Calculated properties

* Nb2Mo2CN2 (Imm2): PET-MAD-S 1.6 (machine-learned potential) (remark: without LO-TO splitting) top optical phonon 633 cm-1
* SrPtSn3 (Fmm2): HISS calculated band gap 0.00 eV
* Cd3Zn2SeS3Te (Cm): HSE06 highest zone-centre vibration of the computed cell 310.7 cm⁻¹, energy of mixing from Cd3Zn2Se4Te and Cd3Zn2S4Te in the Imm2 structure 0.549 meV/atom
* MAX-phase Mo2GaC, +2% [1-100] uniaxial strain: r2SCAN (remark: without LO-TO splitting) top optical phonon 599 cm-1
* MoSi2-type Ti2Pd, biaxial ε_∥ = -0.75%, (110) plane: HSE06 volume 15.7 Å³/atom; vs observed: unstrained Ti2Pd (I4/mmm): volume 16.00 Å³/atom (diffraction)
* K-Sr-Mg-Bi compound K2SrMgBi2 (P-4m2): MACE-MPA-0 (machine-learned potential) energy of formation -0.55 eV/atom
* Ga3BP4 (R3m): r2SCAN lattice constant a 3.705 Å, lattice constant c 36.55 Å, density 3.942 g/cm³, mean distance to the nearest neighbour 2.209 Å, shortest distance from Ga to its first shell of neighbours 2.305 Å, longest distance from Ga to its first shell of neighbours 2.352 Å
* InAl2P2As (P3m1), +1.5% biaxial strain in the (10-10) plane: r2SCAN lowest optical phonon at the zone centre (negative if imaginary) 61.86 cm⁻¹, mean lattice thermal conductivity at 300 K 24.12 W/(m K), lattice thermal conductivity across the c axis at 300 K 29.02 W/(m K), lattice thermal conductivity along the c axis at 300 K 14.32 W/(m K), mean lattice thermal conductivity at 300 K with a single isotope of each element 24.15 W/(m K)